Simulation summary

| crystal | space group | case | observed | theory | remark | result |
|---|---|---|---|---|---|---|
| CsH2SI | P21/m | - | - | PBEsol0 | - | calculated widest DOS gap near the Fermi level EF 5.400 eV; calculated electronic gap between occupied and empty levels 5.400 eV |
| RuO2 | Pa-3 | Ga substituting for Ru, 1 in 8 | - | DFT (PBEsol) | - | density of electronic states g(E) within roughly 0.4 eV on either side of the Fermi level 0.549 states/eV per atom |
| Rb2MoWBr12 | R-3m | - | - | DFT (r2SCAN) | - | V/N 33.6 Å³/atom |
| ZnBi2MnO6 | R3 | neutral Bi vacancy (site 2 of 2), 30-atom supercell, referenced to the pure elements | - | hybrid DFT (HSE06) | - | formation energy 6.10 eV |
| HfSi2C3 | Imm2 | (1 0 0) face, 8.0 Å thin film | - | hybrid DFT (HSE06) | - | EA 3.17 eV |
| TiAu3Zn3 | R-3 | - | - | hybrid DFT (HSE06) | - | net magnetic moment μ 0.16 Bohr magnetons per atom |
| Hg2Sb12Se7Te14 | R3 | far pair | - | PBEsol+D3(BJ) | - | calculated widest DOS gap near the Fermi level EF 0.361 eV; calculated electronic gap between occupied and empty levels 0.000 eV |
| Ta2Si3Ge | Amm2 | - | - | DFT (r2SCAN) | - | V/N 14.9 Å³/atom |
| Nb2WMo | P4/mmm | neutral interstitial C, 32-atom supercell, referenced to the pure elements | - | DFT (r2SCAN) | - | formation energy 0.05 eV |
| LiW15 | Cmmm | pair arrangement: intermediate | - | DFT (PBEsol) | - | density of electronic states g(E) within roughly 0.4 eV on either side of the Fermi level 0.494 states/eV per atom |
| Pb2HgO2Cl2 | C2/m | (010) surface, 5.8 Å film | - | sX-LDA | - | EA 3.35 eV |
| RhGeTe | Pbca | Bi replacing Te, substituted fraction x = 1/8 | - | hybrid DFT (HSE06) | - | calculated electronic gap between occupied and empty levels 0.000 eV |
| Ni10Au2InCo3 | Pmmm | - | - | hybrid DFT (HSE06) | - | net magnetic moment μ 0.82 Bohr magnetons per atom |
| YbIr | Pm-3m | - | - | DFT (PBEsol) | - | mean magnitude of the group velocity on the Fermi surface 1.271 10⁵ m/s |
| RbZnP | P-6m2 | (11-20) face, 8.1 Å thin film | - | hybrid DFT (HSE06) | - | EA 1.79 eV |
| SrTiVO5 | C2/c | neutral Ti on the vanadium site, 32 atoms per supercell | - | AM05 | - | density of electronic states g(E) within roughly 0.4 eV on either side of the Fermi level 0.328 states/eV per atom; degree of spin polarisation around EF 58.00 %; cell spin magnetic moment 2.902 Bohr magnetons; maximum atom-resolved spin moment 0.677 Bohr magnetons |
| Mg2Ga2S5 | P-3m1 | two-dimensional (2D) nanosheet, 2-layer-thick film | - | HSE06+D3 | - | average nearest-neighbor distance 2.337 Å; out-of-plane distance between the outermost atoms 27.32 Å; mean interlayer d-spacing 15.31 Å |
| LuVO4 | C2/c | Pt substituting for Lu, 1 in 4 | - | WC | doubtful: it includes the strain energy of another functional's geometry | ΔE_sub 11.07 eV |
| CaNbRh2 | P4/mmm | (1 1 0) face, 11.1 Å thin film | - | r2SCAN+D3(BJ) | - | surface energy 1.69 J m⁻² |
| Pt7Ag6 | R-3m | neutral Ag vacancy (16-fold site), 52 atoms per supercell | - | DFT (PBEsol) | - | density of electronic states g(E) within roughly 0.4 eV on either side of the Fermi level 0.519 states/eV per atom |
| hexagonal Fe3Ge | - | - | ordered moment 2 μB (hexagonal kagome, Mn3Sn type, for Fe) | AM05 | - | density of electronic states g(E) within roughly 0.4 eV on either side of the Fermi level 0.885 states/eV per atom; degree of spin polarisation around EF -27.30 %; maximum atom-resolved spin moment 2.076 Bohr magnetons |
| cubic magnesium dioxide | - | - | MgO2 (Pa-3): optical gap 4.41 eV (nanostructure, UV-Vis absorption) | vdW-DF-cx | - | calculated widest DOS gap near the Fermi level EF 3.886 eV; calculated electronic gap between occupied and empty levels 3.886 eV |
| YCuIn | P-62m | (10-10) surface, 19.3 Å film | - | DFT (PBEsol) | - | calculated VBM–CBM gap 0.00 eV |
| CaSO | Imm2 | - | - | LAK | - | V/N 18.5 Å³/atom |